Calculated properties

The (001) facet of bridgmanite (magnesium metasilicate) (No. 62) (t_film = 9.5 Å) was studied in PBE+D3(BJ), where its ionisation energy equals 6.65 eV. Within PBE+D3, a (110)-oriented orthorhombic Si₂CGe surface (No. 26) (t_film = 15.1 Å) is found to have an ionisation energy of 4.87 eV. Within GGA-PBE, a (010)-oriented orthorhombic NbMo surface (No. 65) (t_film = 9.1 Å) is found to have a near-Fermi-level density of states (DOS, window half-width ≈ 0.2 eV) of 0.980 states/eV per atom. Within HSE06@PBE, the (110) surface of zinc-blende InP (F-43m) (16.6 Å film) is found to have a CBM depth below vacuum of 3.91 eV. As measured, it has an electron affinity of 4.4 eV ((110) face, derived from the photoelectric threshold). A (010) surface slab of zirconium monosilicide (thickness ≈ 8 Å, Sn substituted for the outermost Si) was studied in WC, where its electron work function equals 4.22 eV. a (010)-oriented monoclinic CuGaSSe surface (No. 9) (t_film = 3.8 Å) was studied in GGA-PBE, where its CBM depth below vacuum equals 3.63 eV. a (100)-oriented MnP-type palladium monosilicide surface (No. 62) (t_film = 5.6 Å) was studied in r²SCAN, where its near-Fermi-level density of states (DOS, window half-width ≈ 0.2 eV) equals 0.429 states/eV per atom. Within GGA-PBEsol, NiAs-type nickel sulphide is found to have a cell parameter a of 3.407 angstrom and a cell length c of 5.076 angstrom. As measured, NiS (P63/mmc) has a = 3.439, c = 5.348 Å (NiAs type, form stable above 485 C). The (10-10) surface of GaSn (P63/mmc) (15.3 Å film) was studied in GGA-PBE, where its electron work function equals 4.09 eV. trigonal TaNbWRu₉ (No. 156) was studied in PET-OMat-S (machine-learned potential), where its alloy formation enthalpy from the P3̄m1 parent compounds TaNb₂Ru₉ and TaW₂Ru₉ equals -2.679 meV atom⁻¹. Within r2SCAN+D3(BJ), a sheet of Bi3SbTe6 (Cm) (3 layers) (remark: doubtful) is found to have an ionisation energy of 5.15 eV. LiIr3 (Imm2) was studied in GGA-PBEsol, where its volume per atom equals 13.5 Å³/atom. Experiment gives it a volume of 13.57 Å³/atom (diffraction).